optB86b-vdW gives SbBr₄Cl₅ (P-1) a density of 3.18 g/cm³ and an energy above competing phases of 60 meV/atom. r²SCAN+rVV10 gives ruthenium trioxide (Cmcm) a largest atomic moment of 0.50 μB, a magnetisation of 0.00 T, a size of the spin polarisation at Fermi level of 0.00 % and a lead of parallel spins over the best other order of -28 meV per magnetic atom. r²SCAN+rVV10 gives BiFeInTe₄ (Pc) a volume of 32 Å³/atom. r²SCAN+rVV10 predicts that copper(II) stannate (P-1) has a volume of 11 Å³/atom. r²SCAN+rVV10 gives PtSc₂S₄ (P-1) a density of 4.82 g/cm³, an energy above competing phases of 132 meV/atom and a cohesive energy of 5.43 eV/atom. r²SCAN+U predicts that CrRhO₃ (R3c) has a density of 6.63 g/cm³. DFT (r2SCAN) predicts that NaLiCuOF2 (P-1) has a density of 4.02 g/cm³ and an energy above competing phases of 54 meV/atom. DFT (r2SCAN) predicts that Hf3MoN6 (P1) has a density of 9.62 g/cm³, an energy above competing phases of 44 meV/atom and a cohesive energy of 6.74 eV/atom. DFT (r2SCAN) gives a (10-1)-oriented ZrWN₂ surface (P2₁/m) a surface energy of 1.0 J/m2. DFT (r2SCAN) predicts that Ti2TcO6 (P21/c) has a shear modulus of 98 GPa and a Young's modulus of 258 GPa. r²SCAN+U, by a search for non-collinear orders predicts that Na₂Ti₇V₂TcO₂₂ (R-3) has a net moment with spins free to turn of 0.00 μB per formula unit. DFT (r2SCAN) predicts that CoPd₅Ge₂Si (Amm2) has a largest atomic moment of 1.72 μB, a magnetisation of 0.00 T, a size of the spin polarisation at Fermi level of 0.00 % and a lead of parallel spins over the best other order of -8 meV per magnetic atom. DFT (r2SCAN) gives Co3Ni4Pd (R-3m) a volume of 11 Å³/atom. r²SCAN+rVV10 gives ordered PdSe₀.₅S₀.₅ (Pmc2₁) a density of 7.27 g/cm³, an energy above competing phases of 3 meV/atom and a cohesive energy of 4.09 eV/atom. r²SCAN+rVV10 predicts that ScIn₃S₆ (C2/m) has a net magnetic moment of 0.0 μB/atom. Measurements on LaSb (Fm-3m) find a bulk modulus of 71.5 GPa (powder, high-pressure X-ray diffraction). r²SCAN+rVV10 predicts that B1 lanthanum antimonide has a bulk modulus of 57 GPa.